DFT results

compound & symmetry & system & observed & functional & result \\
\hline
alpha-GeTe & R3m & - & GeTe (Fm-3m): volume 27.16 Å³/atom (diffraction) & PBE & average volume per atom 27.9 A^3/atom \\
K$_2$BiNbO$_6$ & Fm$\bar{3}$m & at a pressure of 2 GPa & - & AM05 & computed band-gap energy 0.28 eV \\
TaNb$_2$N$_3$ & C2/m & at a pressure of 7.5 GPa & - & PET-OMAD-S (machine-learned potential) & average volume per atom 10.3 A^3/atom \\
KBiHf2O6 & Amm2 & +1.5% biaxial strain in the (001) plane & - & PET-OMAD-S (machine-learned potential) & average volume per atom 14.2 A^3/atom \\
trigonal Te & - & - & C33 72.2 GPa (single crystal, 295 K, sound velocity), C44 30.94 GPa (trigonal, single crystal, 298 K), Poisson's ratio 0.33 (hexagonal), longitudinal speed of sound 2610 m/s (hexagonal, 293 K), transverse speed of sound 1.41 km/s (polycrystal, 98% dense, ultrasonic pulse-echo), Debye temperature 153 K (low-temperature value) & PBE & single-crystal elastic constant C33 64.70 GPa; single-crystal elastic constant C44 29.83 GPa; Poisson's ratio ν$_H$ in the Hill approximation 0.211; speed of sound (longitudinal, polycrystalline) 2.596 km/s; transverse elastic wave velocity in the polycrystal 1.570 km/s; Debye characteristic temperature from elastic data 158.4 K \\
RuCo$_4$Ni$_2$ & Cm & -0.8% biaxial strain parallel to (010) & - & LDA & computed band-gap energy 0.00 eV \\
AgCrTe$_2$ & R3m & +1% biaxial strain parallel to (0001) & - & revPBE+U & maximum atom-resolved spin moment 3.647 μB \\
La$_2$Au$_2$SnAs & P$\bar{6}$m2 & (0001) biaxial strain, ε$_∥$ = -3%, ε$_⊥$ = 0 & - & PBEsol & mean density of states in a window of roughly ±0.2 eV centred on E$_F$ 0.874 states/eV per atom \\
wurtzite AlAs & P63mc & - & AlAs (F-43m): volume 22.67 Å³/atom (diffraction) & PBEsol & average volume per atom 22.9 A^3/atom \\
Ta$_3$Mn$_2$Co$_5$B$_5$ & Pmmn & - & - & PBE & magnetization M 0.23 Bohr magnetons per atom \\
Ge$_2$Mn$_2$O$_5$ & P$\bar{3}$m1 & - & - & vdW-DF & average volume per atom 12.7 A^3/atom \\
BiRuO$_3$ & R3c & -1.2% strain applied along the [0001] axis & - & TPSS & mean density of states in a window of roughly ±0.2 eV centred on E$_F$ 0.616 states/eV per atom \\